| Compound | Symmetry | Case | measured | Theory | Result |
|---|---|---|---|---|---|
| FeNi2 | I4/mmm, #139 | (001) in-plane biaxial strain of +0.8% | - | GGA-PBEsol | DOS near E_F (about ±0.2 eV) 0.808 states/eV per atom; average v_F 3.684 10⁵ m/s; spin polarization P close to the Fermi level -50.81 %; largest on-site spin moment 2.564 μB; strain energy E_s 0.930 meV/atom; mean biaxial stress (tension positive) 2.030 GPa |
| BaPtSi3 | I4mm | - | - | PET-MAD-S 1.6 (machine-learned potential) | min. optical phonon freq. at Γ (imag. as negative) 114.8 cm^-1 |
| CoFe7 | Cmmm, #65 | +2.4% shear deformation between [010] and [001] | - | GGA-PBE | magnetic moment 2.30 μB per atom |
| BiFeO3 | R3c, #161 | P = 5 GPa | BiFeO3 (R3c) at ambient pressure: bulk modulus = 100 GPa (powder, synchrotron XRD in a diamond anvil cell at room temperature) | CHGNet 0.3.0 (machine-learned potential) | bulk modulus B 102 GPa |